KErMo2O8 (Pbcn): calculated and measured properties

Volume
- calculated, r2SCAN: 15.3 Å³/atom
- experiment: 15.14 Å³/atom (100 K, diffraction)